Calculated properties

YLaGeCl2 [P3m1] by r²SCAN+rVV10 => conduction-band effective mass parallel to the ab plane 0.30 m0, electron m* (∥ c) 0.85 m0
Ba8ZnN2 [C2/m] by r²SCAN+rVV10 => cell volume per atom 52 A^3/atom
HfCr5P3 [P21/m] by DFT-r2SCAN (remark: metallic, and in good metals electrons carry most of the heat) => B/G ratio 1.35, speed of longitudinal sound waves 5.70 km s⁻¹, transverse wave speed cT 3.48 km s⁻¹, Debye sound velocity vD 3.85 km s⁻¹, Debye temperature 483 K, κph,min 1.3 W/m-K
C4H9NO4S [Pc] by r²SCAN+rVV10 => cell volume per atom 9 A^3/atom; vs measured: volume = 9.66 Å³/atom (133 K, diffraction)
SnFe10Ba3O20 [C2/m] by r²SCAN+U => electron effective mass 36.00 m0
C16H17N3O3 [P-1] by r²SCAN+rVV10 => carbon 2p occupation number per atom 2.9, mean energy of the filled carbon 2p states measured from the valence band edge -4.34 eV, hydrogen 1s occupation number per atom 0.7, mean energy of the filled hydrogen 1s states measured from the valence band edge -5.20 eV, oxygen 2p occupation number per atom 4.4, mean energy of the filled oxygen 2p states measured from the valence band edge -3.45 eV
SrBa2Ge2 [C2/c] by DFT-r2SCAN => formation energy from the elements -0.6 eV atom⁻¹
CaB4S7 [Pmn21] by r²SCAN shifted to the HSE06 gap => refractive index n along [100] at λ = 589 nm 2.55, b-axis refractive index at 589 nm 2.51, refractive index nc at 589 nm 2.54
La2Zn15In2 [R-3m] by DFT-r2SCAN => spectral width of the indefinite-permittivity range 0.00 eV, mean ε2 over 800–2500 nm (interband only, no Drude term) 49
Sc2Co3Si4 [Cmce] by DFT-r2SCAN => average atomic basin volume of scandium from Bader analysis 10.1 Å^3, average atomic basin volume of cobalt from Bader analysis 13.5 Å^3, average atomic basin volume of silicon from Bader analysis 14.5 Å^3
Sn4Cu2Ba3 [C2/m] by DFT-r2SCAN => mean ε2 over 800–2500 nm (interband only, no Drude term) 17
TiTaB4 [I-4m2] by DFT-r2SCAN => CIELAB lightness L* 77, CIELAB a* 5, b* (CIELAB color) 9, chroma in the CIE L*a*b* colour space 10